Task: estimate the DFT-PBEsol result for CsTe (Pbam).
Answer: cell volume per atom 42.7 Å³/atom

Q: What does EAM (force field) give for Ni3AgCu2Al8 (Pm) (remark: doubtful: it relaxed to a cell whose proportions differ from the given one's by over 8%)?
A: The cell volume per atom is 14.9 Å³/atom.

Q: What does SevenNet-0 (machine-learned potential) give for Ti3Fe2In (P4/mmm)?
A: The cell volume per atom is 15.3 Å³/atom.

Q: What does DFT (r2SCAN) give for Li3BrI2 (Imm2)?
A: The cell volume per atom is 30.1 Å³/atom.

Task: estimate the DFT (r2SCAN) result for Ta3Pt (Pm-3n).
Answer: cell volume per atom 17.3 Å³/atom

Task: estimate the PET-OMat-S (machine-learned potential) result for Co5Ni2 (C2/m).
Answer: cell volume per atom 10.8 Å³/atom

Task: estimate the r2SCAN+rVV10 result for AgCu5Zn4 (P4/mmm).
Answer: cell volume per atom 12.6 Å³/atom

Task: estimate the WC result for NaLi5Te2F2 (I4/mmm).
Answer: cell volume per atom 15.8 Å³/atom

Q: What does rVV10 give for zinc-blende CdS (F-43m)?
A: The cell volume per atom is 26.0 Å³/atom.
When it is measured, the volume is 24.81 Å³/atom (diffraction).

Q: What does DFT (r2SCAN) give for Rb2ZrCl4Br2 (C2/m)?
A: The cell volume per atom is 31.6 Å³/atom.

Task: estimate the hybrid DFT (HSE06) result for LaRhSn2 (P21/m).
Answer: cell volume per atom 23.5 Å³/atom

Q: What does hybrid DFT (HSE06) give for Cs2PdTe2 (C2/m)?
A: The cell volume per atom is 39.1 Å³/atom.

Task: estimate the MACE-MPA-0 (machine-learned potential) result for epsilon-iron monosilicide.
Answer: cell volume per atom 10.7 Å³/atom

Task: estimate the PET-OMAD-S (machine-learned potential) result for Sr2Pd4As3 (I-4m2).
Answer: cell volume per atom 20.3 Å³/atom

Q: What does DFT-PBEsol give for BaAuNiF6 (C2)?
A: The cell volume per atom is 16.6 Å³/atom.

Task: estimate the DFT-PBEsol result for ordered Hf0.5Ti1.5Ge (Fmm2) (remark: doubtful: it relaxed to a cell whose proportions differ from the given one's by over 8%).
Answer: cell volume per atom 16.5 Å³/atom

Task: estimate the hybrid DFT (HSE06) result for TaPtSi (Pnma).
Answer: cell volume per atom 15.0 Å³/atom

Q: What does PET-OMat-S (machine-learned potential) give for BaIrPdIn2 (P4/nmm)?
A: The cell volume per atom is 24.8 Å³/atom.

Task: estimate the MACE-MPA-0 (machine-learned potential) result for TaNbNi2 (Imma).
Answer: cell volume per atom 14.5 Å³/atom

Task: estimate the PET-OMat-S (machine-learned potential) result for ordered Ga0.2Al0.8N (Immm).
Answer: cell volume per atom 8.7 Å³/atom

Task: estimate the DFT (r2SCAN) result for Rh2Ni3 (Immm).
Answer: cell volume per atom 12.1 Å³/atom

Task: estimate the DFT (r2SCAN) result for MgLi2SiS4 (I-42m).
Answer: cell volume per atom 20.1 Å³/atom

Q: What does PET-OMAD-S (machine-learned potential) give for Hf3C2N (P-3m1)?
A: The cell volume per atom is 12.0 Å³/atom.

Task: estimate the PET-OMat-S (machine-learned potential) result for Ba3La6CoCu2 (P-31m).
Answer: cell volume per atom 39.1 Å³/atom